Experiment gives C (Fd-3m) a shear modulus of 530.6 GPa (diamond, 300 K), a Young's modulus of 1141 GPa (diamond, indenter tip), a C11 of 1076 GPa (diamond, single crystal, 293 K, ultrasonic), a C12 of 125 GPa (diamond, single crystal, 298 K, adiabatic) and a C44 of 550 GPa (diamond). With rVV10, we obtain for C (space group Fd-3m) a shear modulus (VRH average) of 511.2 GPa, a Young's modulus (Voigt–Reuss–Hill average) of 1093 GPa, a C$_{11}$ of 1040 GPa, a C$_{12}$ of 113.8 GPa and a C$_{44}$ of 546.1 GPa.
With optB88-vdW, we obtain for Ge2SSe (space group Pmc21) a V/N of 24.2 Å³ per atom.
Measurements on unstrained CdTe (F-43m) find a volume of 34.01 Å³/atom (diffraction). With PBE+D3(BJ), we obtain for wurtzite cadmium telluride (space group #186) (uniaxial [0001] strain of -1.5%) a V/N of 34.7 Å³ per atom.
Calculations on PbV$_2$SnO$_6$ (space group #225) with DFT-PBEsol yield a V/N of 11.4 Å³ per atom.
As measured, unstrained Ba2CdB6O12 (R-3) has a band gap of 4.59 eV (powder, UV-vis-NIR diffuse reflectance). With HSE06@PBE, we obtain for Ba2CdB6O12 (space group R-3) (on the lattice of Ba2MgB6O12) a calculated bandgap of 6.25 eV.
Calculations on AlMoN$_2$ (space group #194) with LAK yield a calculated bandgap of 0.00 eV.
With DFT-PBEsol, we obtain for ordered W₀.₅Mo₀.₅PAs (space group Cm) a smallest first-neighbour distance of tungsten of 2.465 Å and a longest W–neighbour distance in the first coordination sphere of 2.586 Å.
With DFT-PBEsol, we obtain for Ag$_4$CuAl$_5$ (space group #187) a cell parameter a of 2.901 Å, a lattice parameter c of 21.41 Å, a mass density of 6.701 g/cc and a mean NN distance of 2.696 Å.